Computed values

Compound; Symmetry; System; expt.; Theory; Computed band gap E_g [eV]
Na₂Se₂Sr; #164; biaxial ε_∥ = +1%, (112̄0) plane; -; mTASK; 5.52
AsB₄P₂Sb; #6; applied [010]–[001] shear of +3%; -; GFN1-xTB (tight binding); 1.56
Rb2MnBr4; Fmmm; +2% uniaxial strain along [001], other dimensions held; -; PBEsol+DMFT; 3.83
Al₂As₃In₂Sb; #156; -; -; r2SCAN; 0.56
HfS₄Se₆Sn₄; #156; -; -; B3PW91; 1.84
NbS₄Ta; #164; biaxial ε_∥ = -1%, (0001) plane; -; HSE06+D3(BJ); 0.00
Cs4BiAsO5; Cm; on the lattice of Cs4BiSbO5; -; HSE06; 3.58
Rh3NiAl6; Amm2; -; -; rev-vdW-DF2; 0.00
Hf₃PtSe₈; #1; -; -; M06-SX; 1.29
Co₂NbSi; #225; -; -; PBEsol+SOC; 0.00
Cu₄S₆SnZr; #8; -; -; HSE06; 1.05
O₇PdY₄; #12; -; -; HSE06; 2.47
21H-CSi; -; -; CSi (6H, P63mc): band gap = 3.0 eV (300 K, indirect); DD-RSH-CAM; 2.77
CFe₂SnW; #123; under biaxial strain of +2% in the (001) plane, other dimensions fixed; -; HSE06; 0.00
AsCdP; #5; at 1 GPa; -; HSE06; 0.00
C₁₀H₆In₂F₄N₄; #12; -; -; HSE06+D3; 4.44
Br₆CsI₃Rb₂; #12; -; -; CAM-B3LYP; 5.81
Hf₅Te₄; #87; biaxial ε_∥ = +0.5%, (001) plane; -; BLYP; 0.00
Ca₃GeO₅; #215; biaxial ε_∥ = -1.5%, (001) plane; -; HSE06; 4.07
AuCl₃; #14; under uniaxial strain of -1.5% in the [100] direction; -; evGW0@r²SCAN; 3.99
chalcopyrite AgInSe2; I-42d; +1.6% uniaxial strain along [001]; unstrained AgInSe2 (I-42d): band gap = 1.18 eV; evGW0@r²SCAN; 0.72
F₅MnNaRb; #47; -; -; HSE06; 2.86
Nb₂O₁₂Y₅; #12; under biaxial strain of +2% in the (001) plane, other dimensions fixed; -; PBEsol; 0.00
BaSe₃Ti; #156; -; BaSe3Ti (P31c): band gap = 0.2 eV (lowest absorption edge in polarised infrared transmission); GW (G0W0@PBEsol); 1.13
AsBiLa₂; #123; -; -; HSE06; 0.00
NpAsTe; P4/nmm; +1% uniaxial strain along [001]; -; r2SCAN; 0.00
Hg₃S₆Te₂Zn₅; #156; -; -; HSE06; 0.61
SSeTl₄; #12; biaxial ε_∥ = -2.4%, (010) plane; -; HSE06; 0.00
AlCo₄Ru₃; #8; -; -; TM; 0.00
AsS₂; #102; -; -; TASK; 0.00
As₂O₈PbTi; #147; -; -; DD-RSH-CAM; 5.59
TiAu2; I4/mmm; -0.75% biaxial strain in the (110) plane; -; SOGGA; 0.00